Computed values

At the DFT-r2SCAN level, Hf2V2CN2 (space group Imm2) shows a volume of 12 Å³/atom.
According to DFT-PBEsol, CuCsClI (space group Cmcm) has a volume of 32 Å³/atom.
At the TM level, CoScC2 (space group Amm2) shows a volume of 10 Å³/atom.
At the SOGGA level, HgAg2SiS3Se (space group Cm) shows a volume of 22 Å³/atom.
According to SevenNet-0+D3(BJ) (machine-learned potential), YIn5O9 (space group Cm) has a volume of 13 Å³/atom.
At the DFT-r2SCAN level, IrPt2Ge (space group Fmmm) shows a volume of 15 Å³/atom.
At the DFT-HSE06 level, NaSbO2 (space group C2/c) shows a volume of 16 Å³/atom.
At the vdW-DF3-opt2 level, AsSBr (space group P-1) shows a volume of 25 Å³/atom.
According to rev-vdW-DF2, Sn3As4 (space group P-43m) has a volume of 29 Å³/atom.
According to DFT-PBEsol, SnGeSi (space group P3m1) (-2% (0001) biaxial strain) has a volume of 25 Å³/atom.
At the BEEF-vdW level, Sn2ZnMnO6 (space group R3) shows a volume of 12 Å³/atom.
According to DFT-r2SCAN, Au9TiHf2 (space group P-3m1) has a volume of 18 Å³/atom.
According to HSEsol, Si5C (space group P3m1) (pressurized to 4 GPa) has a volume of 16 Å³/atom.
According to SG4, Cu3As (space group P6_322) has a volume of 15 Å³/atom. As measured, Cu3As (P-3c1) has a volume of 13.48 Å³/atom (diffraction).
At the DFT-r2SCAN level, ZnZrMg (space group P4/nmm) (+2.4% (001) biaxial strain) shows a volume of 20 Å³/atom.
At the r2SCAN+D3(BJ)-ATM level, Ta2Y2La3O12 (space group Cm) shows a volume of 15 Å³/atom.